Simulation summary

In the lab, Sr2NBr (R-3m) shows a volume of 24.37 Å³/atom (diffraction). Within DFT-HSE06, Sr2NBr (R-3m) is found to have a volume of 24.5 Å³ per atom.

Within DFT-r2SCAN, high-pressure clinoenstatite (MgSiO3) (C2/c) is found to have a magnetic moment of 0.00 μB per atom.

NiMnCrO4 (Imma) was studied in r2SCAN+U (remark: the magnetic order is undecided), where its largest atomic moment equals 3.40 μB, its magnetisation equals 0.79 T and its lead of parallel spins over the best other order equals -48.5 meV per magnetic atom.

Within DFT-PBE, PaUW2B6 (P-6m2) is found to have a density of 12.49 g/cm³, an energy above competing phases of 26 meV/atom, a cohesive energy of 7.26 eV/atom and a states at Fermi level of 0.78 per eV per atom.

Within DFT-PBE, Li5AlSi (R3m) is found to have a formation energy of -0.22 eV per atom.

Within DFT-r2SCAN, FeRh2Zn (P4/mmm) is found to have a density of 10.20 g/cm³, an energy above competing phases of -26 meV/atom, a cohesive energy of 4.65 eV/atom and a states at Fermi level of 0.22 per eV per atom.

Within r2SCAN+U, KCuNiF6 (R-3m) is found to have a formation energy of -2.22 eV per atom.

Cs2PdIrO4 (C2/m) was studied in DFT-r2SCAN, where its volume equals 22.9 Å³ per atom.

La2Hf4O11 (R-3c) was studied in r2SCANh, where its volume equals 12.9 Å³ per atom.

Within DFT-r2SCAN, Na2Au3Tl2 (P6/mmm) is found to have a formation energy of -0.21 eV per atom.

PtCuBe2 (Fm-3m) was studied in DFT-r2SCAN, where its density equals 10.86 g/cm³, its energy above competing phases equals 12 meV/atom, its cohesive energy equals 4.77 eV/atom and its states at Fermi level equals 0.29 per eV per atom.

K3Au3P2 (R-3m) was studied in DFT-PBE, where its volume equals 28.1 Å³ per atom.

Within r2SCAN+rVV10, CsMn2Cl6 (P21/m) is found to have a density of 3.18 g/cm³, an energy above competing phases of 38 meV/atom, a cohesive energy of 3.45 eV/atom and a states at Fermi level of 0.24 per eV per atom.

ScTeI (P3m1) was studied in r2SCAN+rVV10, where its formation energy equals -1.41 eV per atom.

Within r2SCAN+rVV10, ScZr2Br2Cl5 (C2) is found to have a volume of 25.7 Å³ per atom.

As measured, Cs2S2O6 (P63mc) has a volume of 20.19 Å³/atom (diffraction). Within DFT-r2SCAN, Cs2S2O6 (P63mc) is found to have a volume of 20.4 Å³ per atom.